We ran HSE06 with spin-orbit coupling on TeS [P3121, No. 152] and found that its calculated band gap Eg is 1.18 eV.
When Ni2ZnGe3 [R-3m] is calculated with r2SCAN, the net magnetization is 0.00 Bohr magnetons per atom.
We ran RPBE on the Cu2CdSnTe3Se (010) surface [Cm, No. 8] (remark: relaxed again to a volume 9% larger than its try's) and found that its DFT-RPBE adsorption energy E_ads of H is 0.48 eV.
When IrPt5ZnAl [P4/mmm] is calculated with r2SCAN, the volume per atom is 14.6 A^3/atom.
When CoO2 (cobalt dioxide) [R-3m, No. 166] is calculated with HSE06+D3, the calculated Eg^dir is 2.86 eV, the calculated density is 5.07 g/cm³ and the formation energy ΔEcp relative to the most competing phases is 354 meV per atom.
We ran r2SCAN on Sr3Ga3Ge2SbO14 [P321, No. 150] and found that its self-trapping energy of the hole polaron is 0.86 eV and its hole polaron level depth (ε_pol − E_VBM) is 2.23 eV.
We ran r2SCAN+rVV10 on Na3TeF [Pm-3m] and found that its net magnetization is 0.00 Bohr magnetons per atom.
We ran r2SCAN on Lu2Y3Ge5 [Cmcm, No. 63] and found that its net magnetization is 0.00 Bohr magnetons per atom.
We ran PBEsol on the (0001) surface of Y6PtCu23Zn6 [P3m1] and found that its surface formation energy is 1.47 J m-2.
When Al3O3(PO4) [C2, No. 5] is calculated with r2SCAN, the bulk modulus B0 is 63 GPa.
When Ba3O2(O2) [P4/nmm, No. 129] is calculated with r2SCAN, the calculated density is 5.81 g/cm³, the formation energy ΔEcp relative to the most competing phases is 16 meV per atom and the cohesive energy Ec is 4.95 eV/atom.
When La4Si4O5N6 [P213] is calculated with r2SCAN, the calculated band gap Eg is 3.85 eV.
We ran r2SCAN, from the Fermi surface on Hf2Ni [I4/mcm, No. 140] and found that its directionally averaged Drude plasma energy is 2.02 eV.
We ran HSE06 on MgNiAs [Pnma, No. 62] and found that its calculated band gap Eg is 0.00 eV.
When 2H-SnS2 [P-3m1] is calculated with r2SCAN+D4, the formation energy from the elements is -0.51 eV/atom. In experiments on SnS2 (P-3m1), the formation enthalpy is -167 kJ/mol, or -0.577 eV/atom (298 K).
We ran r2SCAN on HgOsO4 [Cmmm] and found that its bulk modulus B0 is 107 GPa.
When BaSr4ZnBeTiN6 [P4/nmm, No. 129] is calculated with r2SCAN, the formation energy from the elements is -1.03 eV/atom.
We ran r2SCAN on the MnRhP (10-10) surface [P-62m, No. 189] and found that its surface formation energy is 1.54 J m-2.
When NiO2 (nickel dioxide) [Pnma, No. 62] is calculated with r2SCAN+rVV10, the bulk modulus B0 is 134 GPa.
When the K2PbSnI2Cl4 (111) surface [P21/c, No. 14] is calculated with r2SCAN+rVV10, the surface formation energy is 0.24 J m-2.
We ran r2SCAN+rVV10 on InNb5Te3 [Cm, No. 8] and found that its calculated density is 8.29 g/cm³, its formation energy ΔEcp relative to the most competing phases is 61 meV per atom, its cohesive energy Ec is 5.17 eV/atom and its density of states at the Fermi level is 0.43 per eV per atom.
When Hf24In7Ga8B24 [P321] is calculated with r2SCAN, the net magnetization is 0.00 Bohr magnetons per atom.
When Nd6O7Se2 [P2/m, No. 10] is calculated with HSE06 (remark: 4f levels left out), the calculated Eg^dir is 2.74 eV.
When the Al3TaMo4O20 (112) surface [P-1, No. 2] (on: anion) is calculated with r2SCAN+U, the energy of adsorption Ead of H bound to an anion is -2.94 eV.
We ran r2SCAN on the Be2(BO3)F (010) surface [Pbca, No. 61] and found that its valence band maximum below the vacuum level is 8.15 eV.
We ran r2SCAN on NaMnW2O8 [P-1] and found that its OER overpotential is 0.50 V, its Gibbs free energy change for converting adsorbed OH to adsorbed O is 1.73 eV, its OH adsorption free energy is 1.11 eV and its unsigned offset of the step free energy ΔG(OH → O) from 1.6 eV is 0.13 eV.
We ran HSE06 on V2O5 (vanadium pentoxide) [C2/m, No. 12] and found that its calculated Eg^dir is 3.97 eV. As measured, V2O5 (Pmmn) has a smallest direct gap of 2.3 eV (powder, diffuse reflectance).
We ran r2SCAN+rVV10 on Y3O3SeF [R-3m] and found that its calculated Eg^dir is 2.84 eV.
We ran r2SCAN on Ti4Al2C3 [P-3m1, No. 164] and found that its volume per atom is 12.7 A^3/atom.
We ran r2SCAN on CsYSc2Te4 [R3m] and found that its calculated density is 5.28 g/cm³, its cohesive energy Ec is 4.22 eV/atom and its density of states at the Fermi level is 0.308 per eV per atom.
We ran r2SCAN on a neutral Mg vacancy in MgPt2 [Fd-3m] (Mg-rich) and found that its defect formation enthalpy ΔHf is 1.23 eV.
When Ag3Ru2Sb(SO4)6 [P1, No. 1] is calculated with r2SCAN+U, the calculated density is 4.28 g/cm³ and the formation energy ΔEcp relative to the most competing phases is -21 meV per atom.